{"compound": "Mn2FeReO6", "space_group": "P1", "method": "r2SCAN+U", "largest site-resolved magnetic moment [μB]": 4.07, "μ_0M_s [T]": 0.00, "energetic preference for ferromagnetism over the lowest-lying alternative ordering [meV per magnetic atom]": -34, "experiment": "Mn2FeReO6 (P21/c): ordered moment = 4.86 μB (for Fe, 1.5 K, neutron powder diffraction), saturation moment per atom = 0.5 μB (magnetisation)"}
{"compound": "Zn2CoSe3·8H2O", "space_group": "P21", "method": "r2SCAN+rVV10", "remark": "the magnetic order is undecided", "largest site-resolved magnetic moment [μB]": 2.35, "μ_0M_s [T]": 0.00, "energetic preference for ferromagnetism over the lowest-lying alternative ordering [meV per magnetic atom]": -85}
{"compound": "Cs5V3F11", "space_group": "C2/m", "method": "r2SCAN+U", "largest site-resolved magnetic moment [μB]": 2.21, "μ_0M_s [T]": 0.00, "energetic preference for ferromagnetism over the lowest-lying alternative ordering [meV per magnetic atom]": -77.5}
{"compound": "KFeGeO4", "space_group": "P63", "method": "r2SCAN+U", "largest site-resolved magnetic moment [μB]": 3.78, "μ_0M_s [T]": 0.00, "energetic preference for ferromagnetism over the lowest-lying alternative ordering [meV per magnetic atom]": -12.4}
{"compound": "WMnB2", "space_group": "I-4m2", "method": "DFT-r2SCAN", "remark": "the magnetic order is undecided", "largest site-resolved magnetic moment [μB]": 2.20, "μ_0M_s [T]": 0.00, "Fermi-level spin polarization magnitude [%]": 0.0, "energetic preference for ferromagnetism over the lowest-lying alternative ordering [meV per magnetic atom]": -4}
{"compound": "NiRhF7", "space_group": "C2/m", "method": "r2SCAN+U", "largest site-resolved magnetic moment [μB]": 1.68, "μ_0M_s [T]": 0.00, "energetic preference for ferromagnetism over the lowest-lying alternative ordering [meV per magnetic atom]": -11}
{"compound": "Gd2AgGa3", "space_group": "P3m1", "method": "DFT-r2SCAN", "largest site-resolved magnetic moment [μB]": 7.14, "μ_0M_s [T]": 0.00, "Fermi-level spin polarization magnitude [%]": 0.0, "energetic preference for ferromagnetism over the lowest-lying alternative ordering [meV per magnetic atom]": -7}
{"compound": "MgFe3O6", "space_group": "R3", "method": "DFT-r2SCAN", "largest site-resolved magnetic moment [μB]": 3.65, "μ_0M_s [T]": 0.47, "Fermi-level spin polarization magnitude [%]": 100, "energetic preference for ferromagnetism over the lowest-lying alternative ordering [meV per magnetic atom]": -209}
{"compound": "K2FeAuF6", "space_group": "I4/mmm", "method": "r2SCAN+U", "largest site-resolved magnetic moment [μB]": 4.02, "μ_0M_s [T]": 0.00, "energetic preference for ferromagnetism over the lowest-lying alternative ordering [meV per magnetic atom]": -17.7}
{"compound": "CaMn2F6", "space_group": "C2/c", "method": "DFT-r2SCAN", "largest site-resolved magnetic moment [μB]": 4.37, "μ_0M_s [T]": 0.00, "energetic preference for ferromagnetism over the lowest-lying alternative ordering [meV per magnetic atom]": -10}
{"compound": "Cu2O2Cl", "space_group": "P21/m", "method": "DFT-r2SCAN", "largest site-resolved magnetic moment [μB]": 0.48, "μ_0M_s [T]": 0.00, "energetic preference for ferromagnetism over the lowest-lying alternative ordering [meV per magnetic atom]": -9}
{"compound": "HfMnSb2", "space_group": "P-3m1", "method": "DFT-r2SCAN", "largest site-resolved magnetic moment [μB]": 4.07, "μ_0M_s [T]": 0.53, "Fermi-level spin polarization magnitude [%]": 9, "energetic preference for ferromagnetism over the lowest-lying alternative ordering [meV per magnetic atom]": 18}
{"compound": "KNiO2", "space_group": "C2/c", "method": "DFT-r2SCAN", "largest site-resolved magnetic moment [μB]": 0.67, "μ_0M_s [T]": 0.16, "energetic preference for ferromagnetism over the lowest-lying alternative ordering [meV per magnetic atom]": 0.0}
{"compound": "Ce3Ni7Al13Ge6", "space_group": "R3m", "method": "DFT-r2SCAN", "remark": "the magnetic order is undecided", "largest site-resolved magnetic moment [μB]": 1.01, "μ_0M_s [T]": 0.03, "Fermi-level spin polarization magnitude [%]": 20, "energetic preference for ferromagnetism over the lowest-lying alternative ordering [meV per magnetic atom]": -2}
{"compound": "CsMnFeSb2", "space_group": "Cmmm", "method": "DFT-r2SCAN", "largest site-resolved magnetic moment [μB]": 4.12, "μ_0M_s [T]": 0.00, "Fermi-level spin polarization magnitude [%]": 0.0, "energetic preference for ferromagnetism over the lowest-lying alternative ordering [meV per magnetic atom]": -195.6}
{"compound": "GdZr4N5", "space_group": "P4/nmm", "method": "DFT-r2SCAN", "remark": "the magnetic order is undecided", "largest site-resolved magnetic moment [μB]": 6.86, "μ_0M_s [T]": 0.00, "Fermi-level spin polarization magnitude [%]": 0.0, "energetic preference for ferromagnetism over the lowest-lying alternative ordering [meV per magnetic atom]": -1}
{"compound": "W4FeCoB4", "space_group": "P4/m", "method": "DFT-r2SCAN", "largest site-resolved magnetic moment [μB]": 2.27, "μ_0M_s [T]": 0.00, "Fermi-level spin polarization magnitude [%]": 0.0, "energetic preference for ferromagnetism over the lowest-lying alternative ordering [meV per magnetic atom]": -5}
{"compound": "Eu2Rh5B4", "space_group": "Fmmm", "method": "DFT-r2SCAN", "largest site-resolved magnetic moment [μB]": 6.69, "μ_0M_s [T]": 1.01, "Fermi-level spin polarization magnitude [%]": 72, "energetic preference for ferromagnetism over the lowest-lying alternative ordering [meV per magnetic atom]": 15}
{"compound": "Fe4NiP", "space_group": "Cmcm", "method": "DFT-r2SCAN", "largest site-resolved magnetic moment [μB]": 2.91, "μ_0M_s [T]": 1.78, "Fermi-level spin polarization magnitude [%]": 42, "energetic preference for ferromagnetism over the lowest-lying alternative ordering [meV per magnetic atom]": 13}
{"compound": "NiCr2O6", "space_group": "P42/mnm", "method": "DFT-r2SCAN", "largest site-resolved magnetic moment [μB]": 1.57, "μ_0M_s [T]": 0.56, "Fermi-level spin polarization magnitude [%]": 100, "energetic preference for ferromagnetism over the lowest-lying alternative ordering [meV per magnetic atom]": 9}
{"compound": "Na2LiFeF6", "space_group": "P21/c", "method": "r2SCAN+U", "largest site-resolved magnetic moment [μB]": 4.08, "μ_0M_s [T]": 0.00, "energetic preference for ferromagnetism over the lowest-lying alternative ordering [meV per magnetic atom]": -1}
{"compound": "CsKCoO3", "space_group": "P21/m", "method": "DFT-HSE06", "largest site-resolved magnetic moment [μB]": 2.96, "μ_0M_s [T]": 0.00, "energetic preference for ferromagnetism over the lowest-lying alternative ordering [meV per magnetic atom]": -248}
{"compound": "ordered Na0.5Li0.5FeTe2", "space_group": "I-42m", "method": "r2SCAN+rVV10", "largest site-resolved magnetic moment [μB]": 3.47, "μ_0M_s [T]": 0.00}
{"compound": "Mn3IrH", "space_group": "R-3m", "method": "DFT-r2SCAN", "largest site-resolved magnetic moment [μB]": 3.22, "μ_0M_s [T]": 0.00, "Fermi-level spin polarization magnitude [%]": 0.0, "energetic preference for ferromagnetism over the lowest-lying alternative ordering [meV per magnetic atom]": -320}
{"compound": "KCr2F6", "space_group": "P212121", "method": "r2SCAN+U", "largest site-resolved magnetic moment [μB]": 3.05, "μ_0M_s [T]": 0.00, "energetic preference for ferromagnetism over the lowest-lying alternative ordering [meV per magnetic atom]": -2}
{"compound": "CrPO4", "space_group": "Cmmm", "method": "r2SCAN+U", "largest site-resolved magnetic moment [μB]": 2.31, "μ_0M_s [T]": 0.00, "energetic preference for ferromagnetism over the lowest-lying alternative ordering [meV per magnetic atom]": -116, "experiment": "CrPO4 (Cmcm): ordered moment = 2.55 μB (for Cr, give or take 0.1, at 5 K, by neutron diffraction, on a powder)"}
{"compound": "FeOCl·4H2O", "space_group": "P4/m", "method": "r2SCAN+rVV10", "largest site-resolved magnetic moment [μB]": 3.73, "μ_0M_s [T]": 0.00, "energetic preference for ferromagnetism over the lowest-lying alternative ordering [meV per magnetic atom]": -199}
{"compound": "Lu2MnPt2", "space_group": "Immm", "method": "DFT-r2SCAN", "largest site-resolved magnetic moment [μB]": 3.97, "μ_0M_s [T]": 0.00, "Fermi-level spin polarization magnitude [%]": 0.0, "energetic preference for ferromagnetism over the lowest-lying alternative ordering [meV per magnetic atom]": -49}
{"compound": "Na7Mn2Cl8F3", "space_group": "R-3m", "method": "DFT-r2SCAN", "largest site-resolved magnetic moment [μB]": 4.01, "μ_0M_s [T]": 0.00, "energetic preference for ferromagnetism over the lowest-lying alternative ordering [meV per magnetic atom]": -24}
{"compound": "MnCoGa4", "space_group": "P42/mmc", "method": "DFT-r2SCAN", "largest site-resolved magnetic moment [μB]": 3.15, "μ_0M_s [T]": 0.21, "Fermi-level spin polarization magnitude [%]": 11}
{"compound": "K3Cr4F12", "space_group": "R-3", "method": "r2SCAN+U", "largest site-resolved magnetic moment [μB]": 3.10, "μ_0M_s [T]": 0.64, "energetic preference for ferromagnetism over the lowest-lying alternative ordering [meV per magnetic atom]": 11}
{"compound": "Li2NbReAl2", "space_group": "P4/nmm", "method": "DFT-r2SCAN", "largest site-resolved magnetic moment [μB]": 0.05, "μ_0M_s [T]": 0.03, "Fermi-level spin polarization magnitude [%]": 7, "energetic preference for ferromagnetism over the lowest-lying alternative ordering [meV per magnetic atom]": 3}